DFT results

With HSE06@PBE, we obtain for a free-standing 2D crystal of ordered W0.5Mo0.5Te2 [Cm] (number of layers: 1) a calculated minimum vertical band gap of 1.674 eV.
In the lab, bulk CuInS2 (chalcopyrite, I-42d) shows a band gap of 1.53 eV (single crystal, 300 K, spectroscopic ellipsometry). With DFT (PBEsol), we obtain for the (110) surface of chalcopyrite CuInS2 [I-42d] (9.7 Å film) a calculated minimum vertical band gap of 0.665 eV.
In the lab, bulk HfSe2 (1T, P-3m1) shows a smallest direct gap of 2.02 eV (reflectivity). Calculations on a free-standing 2D crystal of 1T-hafnium diselenide (number of layers: 5) with LDA (VWN) yield a calculated minimum vertical band gap of 1.244 eV.
When bulk Nb2O5 (orthorhombic, Pbam) is measured, the band gap is 3.5 eV. With HSE06@PBE, we obtain for the (0 1 0) surface plane of niobium(V) oxide (Nb2O5) [Pmmn] (film thickness 12.9 Å) a calculated minimum vertical band gap of 4.337 eV.
In experiments on bulk Cu2O (Pn-3m), the band gap is 2.12 eV (300 K). Calculations on the (111) surface of Cu2O [Pn-3m] (4.9 Å film) with DFT (PBE) yield a calculated minimum vertical band gap of 0.812 eV.
When ZnGeN2 (Pna21) is measured, the band gap is 3.42 eV (powder). With HSE06@PBE, we obtain for orthorhombic zinc germanium nitride [Pna2_1] a calculated minimum vertical band gap of 2.995 eV.
Calculations on a free-standing 2D crystal of aluminum oxyfluoride (AlOF) [Pmmn] (number of layers: 2) with PBE0@PBE yield a calculated minimum vertical band gap of 8.153 eV.
With PBE0@PBE, we obtain for the HfSnS4 (1 1 0) surface [Imma] (film thickness 10.3 Å) a calculated minimum vertical band gap of 2.709 eV.
With HSE06 hybrid DFT, we obtain for the ordered Sc0.5In0.5N (0 1 0) surface [Pmmn] (film thickness 9.1 Å) a calculated minimum vertical band gap of 2.896 eV.
In the lab, SrTe (Fm-3m) shows a smallest direct gap of 3.6 eV (optical spectroscopy). Calculations on rock-salt SrTe [Fm-3m] with WC yield a calculated minimum vertical band gap of 2.707 eV.
Calculations on BiSbS3 [C2/m] with HSEsol yield a calculated minimum vertical band gap of 1.033 eV.
With HSE06@PBE, we obtain for the (11-20) surface of CdZnS2 [P3m1] (6.0 Å film) a calculated minimum vertical band gap of 3.201 eV.